We ran HSE06 on KAgZnTe2 (I-4m2) and found that its formation energy is -0.66 eV/atom.

We ran HSE06 on Rb2HfTe3O12 (R-3m) and found that its calculated least direct gap is 3.92 eV.

When SrLaBi (I4/mmm) is calculated with r²SCAN+rVV10 (remark: the magnetic order is undecided), the net magnetic moment is 0.22 μB/atom.

We ran r2SCAN on the (10-10) face of PdTe5 (P-3m1) and found that its surface energy is 0.22 J/m2.

We ran r²SCAN+rVV10 on SrLa3Te4 (R-3m) and found that its density is 6.12 g/cm³, its energy above competing phases is 15 meV/atom, its cohesive energy is 4.96 eV/atom and its states at Fermi level is 0.59 per eV per atom.

We ran HSE06 on In3GaN4 (Cm) (remark: or more) and found that its least vertical distance from the electrons' band to the next, near its edge, in HSE06 is 3 eV.

When Sc4PtCd (F-43m) is calculated with r2SCAN, the bulk modulus is 79 GPa.

When clinoenstatite (magnesium metasilicate) is calculated with r2SCAN, the electronic permittivity is 2.74, the lowest optical vibration is 123 cm⁻¹, the highest vibration at Γ, with the longitudinal shift is 1156 cm⁻¹ and the polar coupling factor 1/ε∞ − 1/ε0 is 0.220. Experiment gives MgSiO3 (Pbca) an electronic permittivity of 2.76 (along a, 60 K, polarised infrared reflectance).

When Ho4Sb3Te (Pmmm) is calculated with r2SCAN, the phonon-limited resistivity at 300 K is 20.3 μΩ cm.

When K2MgZrMo4O16 (C2/m) is calculated with r²SCAN+rVV10, the density is 3.43 g/cm³, the energy above competing phases is 30 meV/atom and the cohesive energy is 5.78 eV/atom.

When MnAlSn (P4/nmm) is calculated with r2SCAN, the net magnetic moment is 0.00 μB/atom.

When Nd3PS3 (R3c) (no spin) is calculated with r2SCAN, the bulk modulus is 79 GPa.